Compound  Space group  Case  Functional  Remark  Result  measured
rhombohedral Co6PdPtSi8  R3, no. 146  -  GGA-PBEsol  doubtful: it includes the strain energy of another functional's geometry  energy of formation -0.59 eV per atom  -
InGaSe2  -  neutral Ga vacancy in a sheet, 48-atom cell  r²SCAN  -  largest spin moment on one atom 0.097 μB  -
Si3C  -  (11-20)-oriented slab, about 8 Å thick  revPBE  -  density of states within about 0.2 eV of the Fermi level 0.284 states/eV per atom  -
IrTe2  C2/m  -  GGA-PBEsol  -  volume 23.4 Å³ per atom  IrTe2 (C2): volume 23.77 Å³/atom (100 K, diffraction)